Sn2TeS (P21/m) | HSE06, on the structure from r2SCAN+rVV10, of the electrons alone, at long wavelengths | HSE06-calculated refractive-index anisotropy Δn: 0.349 | index of refraction calculated with HSE06: 4.031
warwickite MgGaO(BO3) | HSE06, on the structure from r2SCAN, of the electrons alone, at long wavelengths | HSE06-calculated refractive-index anisotropy Δn: 0.039 | index of refraction calculated with HSE06: 1.754
Sr5W3O14 (Aea2) | HSE06, on the structure from r2SCAN, of the electrons alone, at long wavelengths | HSE06-calculated refractive-index anisotropy Δn: 0.015 | index of refraction calculated with HSE06: 1.971
monoclinic BaPd2S4 (#11) | HSE06, on the structure from r2SCAN+rVV10, of the electrons alone, at long wavelengths | HSE06-calculated refractive-index anisotropy Δn: 0.300 | index of refraction calculated with HSE06: 2.798
orthorhombic Ti3GeO8 (#21) | HSE06, on the structure from r2SCAN, of the electrons alone, at long wavelengths | HSE06-calculated refractive-index anisotropy Δn: 0.012 | index of refraction calculated with HSE06: 2.203
orthorhombic KSc2F7 (#65) | HSE06, on the structure from r2SCAN, of the electrons alone, at long wavelengths | HSE06-calculated refractive-index anisotropy Δn: 0.027 | index of refraction calculated with HSE06: 1.477
arsenopyrite-type iridium pernitride | HSE06, on the structure from r2SCAN, of the electrons alone, at long wavelengths | HSE06-calculated refractive-index anisotropy Δn: 0.534 | index of refraction calculated with HSE06: 3.680
monoclinic HfO2 (P21/c) | HSE06, on the structure from r2SCAN, of the electrons alone, at long wavelengths | HSE06-calculated refractive-index anisotropy Δn: 0.075 | index of refraction calculated with HSE06: 2.067; vs measured: HfO2 (monoclinic, P21/c): refractive index = 2.01 (film, at 550 nm, spectroscopic ellipsometry)
monoclinic NiBSe3 (#12) | HSE06, on the structure from r2SCAN+rVV10, of the electrons alone, at long wavelengths | HSE06-calculated refractive-index anisotropy Δn: 1.580 | index of refraction calculated with HSE06: 3.973
orthorhombic CdAlAsSe (#25) | HSE06, on the structure from r2SCAN+rVV10, of the electrons alone, at long wavelengths | HSE06-calculated refractive-index anisotropy Δn: 0.088 | index of refraction calculated with HSE06: 2.702
trigonal AlGeP (#156) | HSE06, on the structure from r2SCAN, of the electrons alone, at long wavelengths | HSE06-calculated refractive-index anisotropy Δn: 0.060 | index of refraction calculated with HSE06: 3.073
orthorhombic Sc2TiO5 (#36) | HSE06, on the structure from r2SCAN, of the electrons alone, at long wavelengths | HSE06-calculated refractive-index anisotropy Δn: 0.035 | index of refraction calculated with HSE06: 2.007
trigonal BaCaGa4O8 (#162) | HSE06, on the structure from r2SCAN, of the electrons alone, at long wavelengths | HSE06-calculated refractive-index anisotropy Δn: 0.060 | index of refraction calculated with HSE06: 1.792
hafnon (hafnium silicate) | HSE06, on the structure from r2SCAN, of the electrons alone, at long wavelengths | HSE06-calculated refractive-index anisotropy Δn: 0.053 | index of refraction calculated with HSE06: 1.881
Sc2Se3 (Pnma) | HSE06, on the structure from r2SCAN+rVV10, of the electrons alone, at long wavelengths | HSE06-calculated refractive-index anisotropy Δn: 0.134 | index of refraction calculated with HSE06: 2.998
monoclinic BYF (BaY2F8) (#12) | HSE06, on the structure from r2SCAN, of the electrons alone, at long wavelengths | HSE06-calculated refractive-index anisotropy Δn: 0.025 | index of refraction calculated with HSE06: 1.540; vs measured: refractive index = 1.51 (monoclinic, at 1000 nm, average over directions)
orthorhombic ZnBeO2 (#33) | HSE06, on the structure from r2SCAN, of the electrons alone, at long wavelengths | HSE06-calculated refractive-index anisotropy Δn: 0.029 | index of refraction calculated with HSE06: 1.837
alpha-germanium selenide (#62) | HSE06, on the structure from r2SCAN+rVV10, of the electrons alone, at long wavelengths | HSE06-calculated refractive-index anisotropy Δn: 0.200 | index of refraction calculated with HSE06: 3.500; vs measured: refractive index = 4.25 (at 589 nm)
monoclinic BaSn2O3 (#15) | HSE06, on the structure from r2SCAN+rVV10, of the electrons alone, at long wavelengths | HSE06-calculated refractive-index anisotropy Δn: 0.143 | index of refraction calculated with HSE06: 2.294
monoclinic ordered Sc0.25Ga0.75N (#8) | HSE06, on the structure from r2SCAN, of the electrons alone, at long wavelengths | HSE06-calculated refractive-index anisotropy Δn: 0.030 | index of refraction calculated with HSE06: 2.326
BiGaO3 (Pcca) | HSE06, on the structure from r2SCAN+rVV10, of the electrons alone, at long wavelengths | HSE06-calculated refractive-index anisotropy Δn: 0.114 | index of refraction calculated with HSE06: 2.135
enargite Cu3AsS4 | HSE06, on the structure from r2SCAN, of the electrons alone, at long wavelengths | HSE06-calculated refractive-index anisotropy Δn: 0.060 | index of refraction calculated with HSE06: 2.967; vs measured: refractive index = 3.12 (enargite, greatest principal value)
orthorhombic osmium disilicide (OsSi2) (#64) | HSE06, on the structure from r2SCAN, of the electrons alone, at long wavelengths | HSE06-calculated refractive-index anisotropy Δn: 0.137 | index of refraction calculated with HSE06: 3.786
CdAl4As4S (R3m) | HSE06, on the structure from r2SCAN, of the electrons alone, at long wavelengths | HSE06-calculated refractive-index anisotropy Δn: 0.003 | index of refraction calculated with HSE06: 2.747
monoclinic gadolinium molybdate | HSE06, on the structure from r2SCAN, of the electrons alone, at long wavelengths | HSE06-calculated refractive-index anisotropy Δn: 0.049 | index of refraction calculated with HSE06: 1.970; vs measured: Gd2Mo3O12 (orthorhombic, class mm2, Pba2): refractive index = 1.848 (single crystal, at 633 nm, in the basal plane, 300 K)
Mg2Ge3O8 (C2/m) | HSE06, on the structure from r2SCAN, of the electrons alone, at long wavelengths | HSE06-calculated refractive-index anisotropy Δn: 0.141 | index of refraction calculated with HSE06: 1.790